First-principles data

Formula & Space group & Case & Theory & Remark & Result & experimental value \\
\hline
Ba1 In1 Ni4 O7 & No. 216 & - & rMS-RPBEl & doubtful: it includes the strain energy of another functional's geometry & formation enthalpy -1.04 eV per atom & - \\
Ge1 Pd1 Ti1 & No. 62 & ε_biax = -1.5% in the (100) plane & r2SCAN meta-GGA & - & cell parameter a 6.500 Å; b lattice parameter 3.787 Å; unit-cell parameter c 7.441 Å; ρ 8.228 g cm⁻³; mean nearest-neighbour distance 2.503 Å; minimum first-shell distance around Ge 2.430 Å & Ge1 Pd1 Ti1 (Pnma): a = 6.371, b = 3.857, c = 7.537 Å (X-ray diffraction, on the paper's own axes) \\
CrAl & Fd-3m & - & r2SCAN meta-GGA & - & theoretical band-gap energy 0.61 eV & - \\
Ag1 Ru8 & No. 139 & - & PET-OMat-S (machine-learned potential) & - & V/N 14.7 Å3/atom & - \\
Ag1 Au1 V6 & No. 200 & - & SG4 & - & electronic density of states near the Fermi level (within about 0.2 eV) 1.721 states/eV per atom & - \\
LaLi5 & F-43m & - & DFT (PBEsol) & doubtful: the average over energy may be far from the value at the Fermi level itself, and can even change the other way & electronic density of states near the Fermi level (within about 0.2 eV) 0.608 states/eV per atom & - \\
Al2 O6 Zn3 & No. 160 & - & rigid-ion Morse (force field) & - & V/N 10.3 Å3/atom & - \\
Mg3 N4 W1 & No. 121 & - & DFT (PBEsol) & - & compression modulus 131 GPa & - \\
In2 Ir2 Mg1 Ni1 Ti3 & No. 38 & - & HSE12s & - & theoretical band-gap energy 0.00 eV & - \\
Mo3 S2 Te6 Ti1 & No. 156 & P = 1.5 GPa & M06-SX & - & electronic density of states near the Fermi level (within about 0.4 eV) 0.135 states/eV per atom & - \\
AgAuNiBi & P3m1 & - & HSE06 hybrid DFT & - & electronic density of states near the Fermi level (within about 0.2 eV) 0.366 states/eV per atom; Fermi velocity averaged over the Fermi surface 7.216 10⁵ m/s & - \\
N & No. 194 & - & HSE06+D3 & doubtful: two programs disagree under rev-vdW-DF2 & unit-cell parameter c 7.424 Å & a = 4.05, c = 6.604 Å (45 K) \\
Fe1 Ir1 Mo1 Pb1 & No. 160 & in the unit cell of MoFeIrGe & r2SCAN-L & - & net magnetic moment μ 0.00 Bohr magnetons per atom & - \\
LiRuBi2O6 & R3 & - & SevenNet-l3i5 (machine-learned potential) & not the ground state; without LO-TO splitting & highest optical phonon frequency at Γ 576 cm⁻¹ & - \\
Mo3 S7 Se1 V1 & No. 8 & uniaxially strained by -3% along [001], zero transverse strain & HSE06+D3(BJ) & - & electronic density of states near the Fermi level (within about 0.4 eV) 0.199 states/eV per atom; E_strained − E_unstrained 12.45 meV/atom; longitudinal stress in uniaxial tension (+) or compression (−) -8.149 GPa & - \\
Ga1 Ni1 Pd1 Rh1 & No. 216 & ε_biax = -2% in the (001) plane & DFT (PBEsol) & - & ρ 10.81 g cm⁻³; mean nearest-neighbour distance 2.566 Å; minimum first-shell distance around Pd 2.566 Å; d_max from Pd to its first coordination shell 2.566 Å; strain along the (001) plane normal 3.805 % & - \\
Al3 Eu1 Mg1 & No. 119 & - & HSE06 hybrid DFT & - & softest optical mode frequency at q = 0 (negative if unstable) 102.4 cm⁻¹ & - \\
Fe1 Hf2 Ni9 & No. 123 & - & DFT-LDA & doubtful: it includes the strain energy of another functional's geometry & formation enthalpy -0.36 eV per atom & - \\
Pd2 W3 & No. 139 & ε_biax = +2% in the (110) plane & DFT-LDA & - & theoretical band-gap energy 0.00 eV & - \\
Au1 Cu1 In1 Pd1 & No. 47 & - & PET-OMat-S (machine-learned potential) & without LO-TO splitting & highest optical phonon frequency at Γ 178 cm⁻¹ & - \\
Pd4 Ru1 Ta1 & No. 216 & in the unit cell of TaRuNi4 & DFT (PBEsol) & - & compression modulus 690 GPa & - \\
B5 N2 P1 Sb2 & No. 119 & - & DFT (PBEsol) & - & V/N 11.2 Å3/atom & - \\
Al6 Si5 & No. 167 & P = 10 GPa & DFT (PBEsol) & - & hole effective mass (harmonic mean over directions) 0.337 m0 & - \\
Pb4Se5S & C2/m & - & HSE06 hybrid DFT & doubtful: it includes the strain energy of another functional's geometry & formation enthalpy -0.28 eV per atom & - \\